Simulation summary

GGA-PBEsol run on tetragonal YMnSi (P4/nmm, #129) finished: density of states within about 0.2 eV of the Fermi level = 0.797 states/eV per atom, spin polarisation near the Fermi level = -38.64 %, largest spin moment on one atom = 1.877 μB
EAM (force field) run on B2 CoAl, (110)-plane biaxial strain: -0.5% finished: energy relative to the unstrained cell = 0.606 meV/atom, mean in-plane stress, positive in tension = -1.796 GPa
LDA run on orthorhombic Ta3AlC4 (Cmmm, #65) finished: density of states within about 0.2 eV of the Fermi level = 0.283 states/eV per atom
GGA-PBE run on β1-NiZn (P4/mmm, #123) finished: volume = 12.1 Å³ per atom; vs observed: volume 12.19 Å³/atom (diffraction)